{"formula": "Na2Cs2SeTe", "sg": "P4mm", "xc": "vdW-DF", "computed energy band gap [eV]": 1.96}
{"formula": "AlGaCuTi", "sg": "Pmmm", "xc": "LDA", "density of electronic states g(E) within roughly 0.2 eV on either side of the Fermi level [states/eV per atom]": 0.423, "mean Fermi speed [10⁵ m/s]": 4.735}
{"formula": "Ge3Si7", "sg": "R3m", "case": "+1.5% biaxial strain in the (0001) plane", "xc": "MACE-MPA-0 (machine-learned potential)", "remark": "without LO-TO splitting", "highest Γ-point phonon frequency [cm^-1]": 409, "lab value": "Ge3Si7 (alloy, Fd-3m): highest zone-centre phonon = 499 cm⁻¹ (film, Raman)"}
{"formula": "rhombohedral GeTe", "case": "+1% biaxial strain in the (0001) plane", "xc": "r2SCAN", "computed energy band gap [eV]": 0.65, "lab value": "unstrained GeTe (distorted rock salt, R3m): band gap = 0.6 eV"}
{"formula": "AlGaIn2P4", "sg": "Pm", "case": "-3% uniaxial strain along [010], other dimensions held", "xc": "PET-OMAD-S (machine-learned potential)", "lowest zone-center optical phonon frequency (negative if imaginary) [cm^-1]": 44.41}
{"formula": "K2TeO4", "sg": "I4/mmm", "xc": "LDA", "remark": "doubtful: it includes the strain energy of another functional's geometry", "enthalpy of formation [eV/atom]": -1.75}
{"formula": "Sn3Ge3Si2", "sg": "R3m", "xc": "LDA", "remark": "doubtful: it includes the strain energy of another functional's geometry", "enthalpy of formation [eV/atom]": 0.14}
{"formula": "AlGaPSb", "sg": "Pmc21", "xc": "LDA", "enthalpy of formation [eV/atom]": -0.29}
{"formula": "InCuHf", "sg": "Immm", "xc": "HSE06", "remark": "doubtful: it includes the strain energy of another functional's geometry", "enthalpy of formation [eV/atom]": -0.13}
{"formula": "AlGa3PAs3", "sg": "Amm2", "case": "+0.75% biaxial strain in the (001) plane", "xc": "LAK", "atomic volume [Å3/atom]": 23.3}
{"formula": "Al4CO4", "sg": "Cmc21", "xc": "DD-RSH-CAM", "computed energy band gap [eV]": 6.70}
{"formula": "SnAu2Ba2", "sg": "Immm", "case": "+1.5% biaxial strain in the (100) plane", "xc": "HSE06", "atomic volume [Å3/atom]": 31.1}
{"formula": "3R-Ta2CS2", "sg": "R-3m", "xc": "HSE06+D3(BJ)", "atomic volume [Å3/atom]": 15.0}
{"formula": "BeLiP", "sg": "R-3m", "xc": "GW (G₀W₀@PBEsol)", "computed energy band gap [eV]": 1.84}
{"formula": "AgRb2Cs3Sb2", "sg": "R-3m", "xc": "rev-vdW-DF2", "computed Eg^dir [eV]": 1.143}
{"formula": "CuRh2Ta", "sg": "P4/mmm", "xc": "optB88-vdW", "enthalpy of formation [eV/atom]": -0.44}
{"formula": "MnK2Cl4Br2", "sg": "I4/mmm", "xc": "HSE06", "remark": "without LO-TO splitting", "highest Γ-point phonon frequency [cm^-1]": 358}
{"formula": "KBrI2", "sg": "P63/mmc", "xc": "PET-MAD-S 1.6 (machine-learned potential)", "elastic stiffness coefficient c11 [GPa]": 5.67, "elastic stiffness coefficient c12 [GPa]": 5.50, "elastic stiffness coefficient c13 [GPa]": 7.96, "elastic stiffness coefficient c33 [GPa]": 23.75, "elastic stiffness coefficient c44 [GPa]": -0.06}
{"formula": "CoGe2", "sg": "Pnnm", "case": "on the lattice of IrGe2", "xc": "HSE12s", "lowest zone-center optical phonon frequency (negative if imaginary) [cm^-1]": 15.92}
{"formula": "In6Sr4O12Te", "sg": "I-43m", "xc": "MACE-MPA-0 (machine-learned potential)", "atomic volume [Å3/atom]": 24.1}
{"formula": "AgNaSn2Br6", "sg": "R3", "xc": "PBEsol", "elastic stiffness coefficient c13 [GPa]": 18.80, "elastic stiffness coefficient c33 [GPa]": 26.65, "elastic stiffness coefficient c44 [GPa]": 5.80, "isotropic Poisson ratio (VRH)": 0.414, "polycrystalline longitudinal sound velocity [km s⁻¹]": 2.426, "isotropic aggregate VS [km s⁻¹]": 0.927}
{"formula": "BaAl5", "sg": "P6/mmm", "xc": "PBEsol", "B0 [GPa]": 53}
{"formula": "Al3InAsSb3", "sg": "Cm", "case": "at 1 GPa", "xc": "PET-OMat-S (machine-learned potential)", "remark": "without LO-TO splitting", "highest Γ-point phonon frequency [cm^-1]": 343}
{"formula": "CdZn3S3Te", "sg": "Cm", "case": "+3% uniaxial strain along [100]", "xc": "HSE06", "lowest zone-center optical phonon frequency (negative if imaginary) [cm^-1]": 38.33}